DFT results

BaSrLaRuO₆ (space group R3, rhombohedral), (0001) in-plane biaxial strain of -1.5%
functional: HSE06@PBE
theoretical bandgap energy: 2.28 eV

WSSe (space group Pm), -3.6% biaxial strain in the (001) plane
functional: r²SCAN+D3(BJ)-ATM
theoretical bandgap energy: 1.24 eV
measured: WSSe (P3m1): optical gap 1.9 eV (film, 1 layer, 0 K, photoluminescence)

cubic HgF₂
functional: GGA-PBE
theoretical bandgap energy: 0.92 eV

WCr₃O₁₂ (space group Pm, monoclinic)
functional: PBE0
theoretical bandgap energy: 2.90 eV

K2As2SnS6 (space group P-3), on the lattice of Tl2As2SnS6
functional: HSE06@PBE
theoretical bandgap energy: 2.06 eV
measured: unstrained K2As2SnS6 (P-3): band gap 1.89 eV (powder, diffuse reflectance)

zinc-blende Si₀.₅Ge₀.₅
functional: rSCAN
theoretical bandgap energy: 0.78 eV
measured: Si0.5Ge0.5 (alloy, amorphous): optical gap 1.43 eV (film, hydrogenated a-Si,Ge:H, about 50 at.% Ge, magnetron sputtered, Tauc plot)

hexagonal LaCl₃ (space group P6₃/m, hexagonal)
functional: DFT-LDA
theoretical bandgap energy: 3.99 eV
measured: band gap 7.0 eV

ordered Sn₀.₅Si₀.₅O₂ (space group P6̄m2, hexagonal), cell parameters taken from GeSiO₄
functional: GGA-PBEsol
theoretical bandgap energy: 4.19 eV

TaWO₄ (space group P6̄m2, hexagonal), (0001) in-plane biaxial strain of -1.5%
functional: r²SCAN+SOC
theoretical bandgap energy: 0.00 eV

NiAg (space group P-6m2)
functional: GGA-PBE
theoretical bandgap energy: 0.00 eV

Na₂PdC₂ (space group P3̄m1, trigonal)
functional: HSE
theoretical bandgap energy: 1.51 eV
measured: smallest direct gap 2.09 eV (powder, diffuse reflectance)

CdS (space group P6₃mc, hexagonal)
functional: PBE+D3(BJ)
theoretical bandgap energy: 1.20 eV
measured: CdS (sphalerite, F-43m): band gap 2.4 eV

GaP, (001) in-plane biaxial strain of +1.6%
functional: HSE06@PBE
theoretical bandgap energy: 2.04 eV
measured: unstrained GaP (zinc blende, F-43m): band gap 2.26 eV (indirect)

FePdAs2Se2 (space group P21), +1.5% shear strain between [100] and [010]
functional: GGA-PBEsol
theoretical bandgap energy: 0.24 eV

C54 TiSi₂ (space group Fddd, orthorhombic), pressure: 4 GPa
functional: RPBE
theoretical bandgap energy: 0.00 eV
measured: TiSi2 (Fddd) at ambient pressure: band gap 0 eV (a metal, no gap)

CoZnOS (space group P3m1), +2.4% biaxial strain in the (0001) plane, other dimensions held
functional: GGA-PBEsol
theoretical bandgap energy: 0.00 eV

Ni₂Cu₃ (space group R3̄m, rhombohedral)
functional: r²SCAN
theoretical bandgap energy: 0.00 eV

Cs₂Te (space group P6₃/mmc, hexagonal)
functional: HSE06@PBE
theoretical bandgap energy: 2.65 eV
measured: Cs2Te (Pnma): band gap 3.3 eV

SnTaSe₂Te₂ (space group Cm, monoclinic)
functional: r²SCAN+D3(BJ)
theoretical bandgap energy: 0.00 eV

ordered Sc₀.₂₅In₀.₅Ga₀.₂₅N (space group Cm, monoclinic), pressure: 5 GPa
functional: HSE
theoretical bandgap energy: 2.25 eV

1T-HfS₂, (0001) in-plane biaxial strain of -0.8%
functional: GGA-PBEsol
theoretical bandgap energy: 0.70 eV
measured: unstrained HfS2 (1T, CdI2-type, P-3m1): band gap 1.99 eV (300 K, optical absorption)

ZnSiO3 (space group C2/m), -0.75% uniaxial strain along [010]
functional: HSE06@PBE
theoretical bandgap energy: 4.82 eV

ZrPtS₂Te₂, freestanding sheet
functional: optB86b-vdW
theoretical bandgap energy: 0.00 eV

Mg2STe (space group R3m)
functional: WC
theoretical bandgap energy: 1.38 eV